crystal & symmetry & system & theory & remark & result & lab value \\
\hline
orthorhombic Fe3B & Pnma & - & PBEsol & - & average DOS within approximately ±0.4 eV of the Fermi level 1.017 states/eV per atom; spin polarisation near the Fermi level 7.13 %; maximum local spin moment 2.073 Bohr magnetons & - \\
Mg2ZnO3 & P-3m1 & -1% uniaxial strain along [0001] & LDA & - & E_strained − E_unstrained 0.896 meV per atom; uniaxial stress σ (positive in tension) -3.073 GPa & - \\
CuSn4 & Ccce & - & PBEsol & doubtful: the k-mesh, or the interpolation on it, may be too coarse & volume per atom 23.3 Å^3/atom & - \\
GaAl4P5 & Cm & -1% biaxial strain in the (001) plane & PBEsol & - & maximum first-shell bond length around aluminum 2.365 Å; lattice strain Δd/d0 of the (001) planes 0.842 % & - \\
monoclinic HfTi2TaO8 & Pm, #6 & using the HfTi2VO8 cell parameters & r2SCAN & - & average DOS within approximately ±0.4 eV of the Fermi level 0.333 states/eV per atom; spin polarisation near the Fermi level 63.29 %; maximum local spin moment 0.316 Bohr magnetons & - \\
hexagonal In2Bi & P63/mmc, #194 & - & PBE & - & volume per atom 29.9 Å^3/atom & - \\
zinc blende gallium nitride & F-43m, #216 & uniaxial strain ∥ [001]: +2.25%, transverse dimensions constant & GW (G₀W₀@PBE) & - & theoretical smallest direct gap 2.183 eV & unstrained GaN (zincblende, F-43m): band gap = 3.28 eV (0 K) \\
WMoS2Se2 & P3m1 & - & optB88-vdW & - & E_form -0.84 eV/atom & - \\
trigonal In3As2Sb & P3m1, #156 & - & SevenNet-l3i5 (machine-learned potential) & - & volume per atom 32.0 Å^3/atom & - \\
tetragonal strontium titanate & P4mm, #99 & under 6 GPa pressure & GW (G₀W₀@PBE) & - & theoretical smallest direct gap 3.745 eV & SrTiO3 (cubic perovskite, Pm-3m) at ambient pressure: smallest direct gap = 3.75 eV (Γ-Γ) \\
monoclinic MnSb2S4 & - & ε_biax = -0.75% in the (001) plane & r2SCAN+rVV10 & - & volume per atom 23.4 Å^3/atom & unstrained MnSb2S4 (Pnma): volume = 22.45 Å³/atom (diffraction) \\
A15 Nb3Sb & - & ε_biax = -3.6% in the (001) plane & LDA & - & volume per atom 16.8 Å^3/atom & unstrained Nb3Sb (Pm-3n): volume = 18.24 Å³/atom (diffraction) \\